formula; space group; system; theory; remark; atomic volume [Å³/atom]; measured
Hf₅Tl₂N₃ (hafnium thallium nitride); R3̄m; -; r2SCAN meta-GGA; -; 15.7; -
Ti-Co-Cu compound Ti₅Co₆Cu; Immm; +3% uniaxial strain along [001]; DFT (PBEsol); -; 12.3; -
C₂H₆Zn; P2₁/c; at 4 GPa; rVV10; -; 7.8; -
CuS; P63mc; -; DFT (PBEsol); -; 16.8; CuS (P63/mmc): volume = 17.01 Å³/atom (diffraction)
LiVSe₂ (lithium vanadium selenide); R3m; +1.5% biaxial strain in the (0001) plane; PET-OMAD-S (machine-learned potential); -; 16.7; -
Sc₂Ti₂O₇ (scandium titanium oxide); Fd3̄m; at 4 GPa; rigid-ion Morse (force field); -; 10.9; -
NbRu2Ni; P4/mmm; -2.4% biaxial strain in the (100) plane; DFT (PBEsol); -; 13.1; -
ZrTe₃Se; Ama2; -; SevenNet-l3i5 (machine-learned potential); -; 31.2; -
L12 TiPt3; Pm-3m; -1% uniaxial strain along [001]; PET-OMAD-S (machine-learned potential); -; 14.8; unstrained TiPt3 (Pm-3m): volume = 14.80 Å³/atom (diffraction)
SrMg₂Ta₂O₈ (strontium magnesium tantalum oxide); R3m; -; DFT (PBEsol); -; 13.7; -
V-Mo-Ir compound V₄MoIr₅; P4/mmm; -; r2SCAN meta-GGA; -; 13.9; -
Ti₂ZrRuN₄ (titanium zirconium ruthenium nitride); P6̄m2; at 6 GPa; r2SCAN+SOC; -; 10.3; -
V-Ir-Rh-Co compound VIrRhCo; Pmmm; at 8 GPa; r2SCAN meta-GGA; -; 12.3; -
Ba₃W₂O₉ (barium tungsten oxide); R3̄m; -; HSE06 hybrid DFT; -; 14.2; Ba3W2O9 (R-3c): volume = 14.80 Å³/atom (diffraction)
Nb-W compound NbW₇; P4/mmm; at 8 GPa; GFN1-xTB (tight binding); -; 16.3; -
Y-Tl-Sn compound Y₁₂TlSn₃; P4/mmm; -; DFT (PBEsol); -; 26.9; -
hexagonal Mg₂Ni; P6₂22; -; MACE-MPA-0 (machine-learned potential); -; 17.3; volume = 17.17 Å³/atom (diffraction)
La₂Pd₄P₃ (lanthanum palladium phosphide); I4̄m2; -; vdW-DF3-opt2; -; 18.8; -
Ga₂Al₂N₃P; R3m; +1% biaxial strain in the (0001) plane; DFT (PBEsol); -; 12.9; -
Fe₅Ge₂ (iron germanide); Ibam; -1% biaxial strain in the (001) plane; r2SCAN meta-GGA; doubtful: it relaxed to a cell whose proportions differ from the given one's by over 8%; 12.6; -
cubic inverse perovskite Ca₃GeO; -; -; MACE-MPA-0 (machine-learned potential); -; 21.9; volume = 21.14 Å³/atom (diffraction)
NaLi₂Rh₃Te₆ (sodium lithium rhodium telluride); R3̄; -; HSE06 hybrid DFT; -; 23.1; -
TaMoCo3Al3; Pmm2; -; DFT (PBEsol); -; 13.2; -
HRhS₂; Pmn2₁; -; HSE06+D3; -; 15.8; -